Calculated properties

compound & space group & case & functional & result & experimental value \\
\hline
Ag$_{2}$ScZn & Fm$\bar{3}$m, #225 & - & DFT (PBEsol) & electronic density of states near the Fermi level (within about 0.2 eV) 0.611 states/eV per atom; mean Fermi speed 5.261 10⁵ m/s; G$_{VRH}$ 23.84 GPa; Young's modulus E in the Hill approximation 66.37 GPa; elastic tensor component C$_{11}$ 113.6 GPa; elastic tensor component C$_{12}$ 96.92 GPa & - \\
D019 Co$_{3}$W & - & biaxially strained by +2.4% in the (0001) plane & DFT (PBEsol) & average volume per atom 11.5 A^3/atom & unstrained Co3W (P63/mmc): volume 11.69 Å³/atom (diffraction) \\
AgF$_{2}$H & P6$_{3}$/mmc, #194 & - & hybrid DFT (HSE06) & cell parameter a 3.817 Å; lattice parameter c 9.321 Å; ρ$_{calc}$ 4.149 g/cm3; mean nearest-neighbour distance 1.476 Å; shortest F nearest-neighbour distance 1.131 Å; distance from F to its farthest first-shell neighbor 1.131 Å & - \\
Cu$_{3}$IrZn$_{8}$ & Pm$\bar{3}$m, #221 & - & PET-OMat-S (machine-learned potential) & G$_{VRH}$ 8.22 GPa; Young's modulus E in the Hill approximation 23.77 GPa; elastic tensor component C$_{11}$ 84.82 GPa; elastic tensor component C$_{12}$ 68.65 GPa; elastic tensor component C$_{44}$ 8.30 GPa; Poisson's ratio (Voigt–Reuss–Hill average) 0.447 & - \\